PBE+D3(BJ) run on Sb₄SSe₂Te₃ [Cm], +1% (001) biaxial strain finished: cell length a = 19.58 angstrom, cell parameter along the b axis = 4.163 angstrom, c = 7.096 angstrom, crystallographic density Dx = 6.140 g/cm3, nearest-neighbor distance averaged over all atoms = 2.903 angstrom, shortest center-to-vertex distance in the Se coordination polyhedron = 2.784 angstrom
DFT-PBEsol run on NaCuSe [P4/nmm], +2% strain applied along the [110] axis finished: cell length a = 4.049 angstrom, c = 6.783 angstrom, crystallographic density Dx = 4.944 g/cm3, nearest-neighbor distance averaged over all atoms = 2.654 angstrom, shortest center-to-vertex distance in the Cu coordination polyhedron = 2.514 angstrom, first-shell Cu bond distance (max.) = 2.514 angstrom; vs experiment: unstrained NaCuSe (P4/nmm): a = 4.1, c = 6.82 Å (diffraction)
DFT-PBE run on ScAlO3 [R3c], +2% biaxial strain in the (0001) plane finished: cell length a = 5.214 angstrom, c = 13.14 angstrom, crystallographic density Dx = 3.863 g/cm3, nearest-neighbor distance averaged over all atoms = 1.951 angstrom, shortest center-to-vertex distance in the Sc coordination polyhedron = 2.104 angstrom, first-shell Sc bond distance (max.) = 2.225 angstrom; vs experiment: unstrained ScAlO3 (perovskite, Pnma): density = 4.28 g/cm³
r2SCAN+D3(BJ) run on 1T'-tantalum ditelluride, -1% (001) biaxial strain finished: cell length a = 14.66 angstrom, cell parameter along the b axis = 3.625 angstrom, c = 9.472 angstrom, crystallographic density Dx = 9.251 g/cm3, nearest-neighbor distance averaged over all atoms = 2.731 angstrom, shortest center-to-vertex distance in the Ta coordination polyhedron = 2.662 angstrom; vs experiment: TaTe2 (C2/m): a = 14.76, b = 3.63, c = 9.32 Å (X-ray diffraction at room temperature, on the paper's own axes); unstrained TaTe2 (monoclinic, C2/m): density = 9.4 g/cm³ (298 K)
DFT-PBEsol run on anatase TiO2 [I41/amd], at 6 GPa finished: cell length a = 3.758 angstrom, c = 9.335 angstrom, crystallographic density Dx = 4.024 g/cm3, nearest-neighbor distance averaged over all atoms = 1.915 angstrom, shortest center-to-vertex distance in the O coordination polyhedron = 1.915 angstrom, first-shell O bond distance (max.) = 1.966 angstrom; vs experiment: TiO2 (I41/amd) at ambient pressure: a = 3.787, c = 9.547 Å (powder X-ray diffraction); TiO2 (anatase, I41/amd) at ambient pressure: density = 3.895 g/cm³ (from unit cell)
DFT-PBEsol run on ilmenite-type lithium niobate, -2.25% (0001) biaxial strain finished: cell length a = 5.076 angstrom, c = 14.28 angstrom, crystallographic density Dx = 4.623 g/cm3, nearest-neighbor distance averaged over all atoms = 1.916 angstrom, shortest center-to-vertex distance in the Li coordination polyhedron = 2.082 angstrom, first-shell Li bond distance (max.) = 2.201 angstrom; vs experiment: unstrained LiNbO3 (R-3): a = 5.212, c = 14.356 Å (diffraction); unstrained LiNbO3 (trigonal 3m, R3c): density = 4.64 g/cm³ (single crystal)
DFT-PBE run on Sc3InN4 [C2/m], +2.25% biaxial strain in the (001) plane finished: cell length a = 10.92 angstrom, cell parameter along the b axis = 3.312 angstrom, c = 5.530 angstrom, crystallographic density Dx = 5.168 g/cm3, nearest-neighbor distance averaged over all atoms = 2.238 angstrom, shortest center-to-vertex distance in the N coordination polyhedron = 2.207 angstrom
DFT-PBEsol run on LiMg [P4/mmm] (remark: doubtful: the k-mesh, or the interpolation on it, may be too coarse) finished: cell length a = 3.371 angstrom, c = 3.500 angstrom
DFT-r2SCAN run on BaPbSn₂O₆ [P4/mmm] finished: cell length a = 4.109 angstrom, c = 8.211 angstrom, crystallographic density Dx = 8.119 g/cm3, nearest-neighbor distance averaged over all atoms = 2.219 angstrom, shortest center-to-vertex distance in the O coordination polyhedron = 2.033 angstrom, first-shell O bond distance (max.) = 2.072 angstrom
DFT-PBEsol run on InAlPAs [R3m], +2% (0001) biaxial strain finished: cell length a = 4.154 angstrom, c = 19.86 angstrom, crystallographic density Dx = 4.157 g/cm3, nearest-neighbor distance averaged over all atoms = 2.482 angstrom, shortest center-to-vertex distance in the Al coordination polyhedron = 2.445 angstrom, first-shell Al bond distance (max.) = 2.484 angstrom
DFT-PBEsol run on Ge3Si3N8 [P-6], -2% biaxial strain in the (0001) plane finished: cell length a = 7.677 angstrom, c = 3.022 angstrom, crystallographic density Dx = 4.459 g/cm3, nearest-neighbor distance averaged over all atoms = 1.748 angstrom, shortest center-to-vertex distance in the Ge coordination polyhedron = 1.808 angstrom, out-of-plane strain normal to (0001) = 0.935 %
DFT-PBE run on Fe2GaB2 [P63/mmc] finished: cell length a = 2.780 angstrom, c = 14.68 angstrom